* rock-salt KBr (space group Fm-3m): r2SCAN+D4 lattice parameter a 6.580 Å [experiment: a = 6.599 Å (rock salt)]
* KAg2PS4 (space group I-42m): r²SCAN lattice parameter a 6.627 Å, c-axis lattice parameter 8.245 Å [experiment: a = 6.647, c = 8.169 Å (diffraction)]
* hexagonal LaBr3: LAK lattice parameter a 8.130 Å, c-axis lattice parameter 4.582 Å [experiment: a = 7.97, c = 4.51 Å (Y(OH)3 type)]
* Na2CdGe2S6 (space group Cc): HSE lattice parameter a 7.393 Å, unit-cell parameter b 12.712 Å, c-axis lattice parameter 11.662 Å, β 98.99 degrees
* rock-salt TmAs (space group Fm-3m): PBE0 lattice parameter a 5.723 Å [experiment: a = 5.719 Å (NaCl structure)]
* stibnite-type Bi2S3: r2SCAN-L lattice parameter a 11.620 Å, unit-cell parameter b 4.007 Å, c-axis lattice parameter 11.182 Å [experiment: a = 11.322 Å (powder X-ray diffraction, on the paper's own axes)]
* K2Mg(CO3)2 (space group R-3m): HSEsol lattice parameter a 5.112 Å, c-axis lattice parameter 17.180 Å [experiment: a = 5.155, c = 17.31 Å (298 K, synchrotron powder XRD)]
* malayaite (CaSnSiO5): SCAN lattice parameter a 6.677 Å, unit-cell parameter b 8.887 Å, c-axis lattice parameter 7.159 Å, β 113.49 degrees [experiment: a = 6.668 Å (X-ray diffraction, on the paper's own axes)]
* EuGa2Se4 (space group Fddd): rev-vdW-DF2 lattice parameter a 12.852 Å, unit-cell parameter b 21.206 Å, c-axis lattice parameter 21.374 Å [experiment: a = 12.736, b = 21.336, c = 21.579 Å (diffraction, on the paper's own axes)]
* BaHo2ZnO5 (space group Pnma): HSEsol lattice parameter a 12.149 Å, unit-cell parameter b 5.624 Å, c-axis lattice parameter 6.968 Å [experiment: a = 7.071, b = 12.342, c = 5.712 Å (orthorhombic green phase (BaY2CuO5 type), (Pbnm setting, x-ray powder Rietveld refinement, on the paper's own axes)]
* CaSiN2 (space group Pbca): vdW-DF3-opt2 lattice parameter a 5.107 Å, unit-cell parameter b 10.168 Å, c-axis lattice parameter 14.846 Å [experiment: a = 5.123, b = 10.207, c = 14.823 Å (150 K, X-ray diffraction, on the paper's own axes)]
* Sc5Ga3 (space group P6_3/mcm): HSE06+D3 lattice parameter a 7.955 Å, c-axis lattice parameter 5.826 Å [experiment: a = 8.067, c = 6.036 Å (Si3Mn5 type)]
* Mn3Si (space group Fm-3m): GGA-PBE lattice parameter a 5.644 Å [experiment: a = 5.728 Å (DO3, powder, X-ray diffraction)]
* Be4B (space group P4/nmm): SCAN lattice parameter a 3.342 Å, c-axis lattice parameter 7.009 Å [experiment: a = 3.38, c = 7.06 Å (295 K)]
* Gd4GaSbS9 (space group Aea2): revPBE lattice parameter a 13.744 Å, unit-cell parameter b 14.142 Å, c-axis lattice parameter 14.491 Å [experiment: a = 13.573, b = 13.896, c = 14.098 Å (293 K, diffraction, on the paper's own axes)]
* ZnB12O14(OH)10 (space group P21/c): HSE06+D3 lattice parameter a 11.488 Å, unit-cell parameter b 8.531 Å, c-axis lattice parameter 8.634 Å, β 102.44 degrees
* antifluorite Rb2O: r2SCAN+D3 lattice parameter a 6.698 Å [experiment: a = 6.76 Å (anti-fluorite, 298 K)]
* double perovskite Ba2MgWO6: RPBE lattice parameter a 8.260 Å [experiment: a = 8.099 Å (powder X-ray diffraction)]
* HfAu (space group P4/nmm): OFR2 lattice parameter a 3.467 Å, c-axis lattice parameter 6.289 Å [experiment: a = 3.46 Å (TiCu type (B11))]
* Ti3O5(OH)2 (space group C2/m): r2SCANh lattice parameter a 16.043 Å, unit-cell parameter b 3.725 Å, c-axis lattice parameter 9.403 Å, β 98.89 degrees
* Pd2ZrGa (space group Fm-3m): LDA lattice parameter a 6.315 Å [experiment: a = 6.375 Å (polycrystal, powder XRD)]
* orthorhombic YFeO3 (space group Pnma): PBE+U lattice parameter a 5.645 Å, unit-cell parameter b 7.710 Å, c-axis lattice parameter 5.321 Å [experiment: a = 5.601, b = 7.613, c = 5.285 Å (295 K, powder XRD, on the paper's own axes)]
* Ca3WO6 (space group P2_1/c): GGA-PBE lattice parameter a 5.569 Å, unit-cell parameter b 5.851 Å, c-axis lattice parameter 9.789 Å, β 124.47 degrees [experiment: a = 5.54, b = 5.79 Å (powder XRD, on the paper's own axes)]
* AlB2-type NbB2 (space group P6/mmm): GGA-PBE lattice parameter a 3.110 Å, c-axis lattice parameter 3.325 Å [experiment: a = 3.089, c = 3.303 Å (ε, hexagonal)]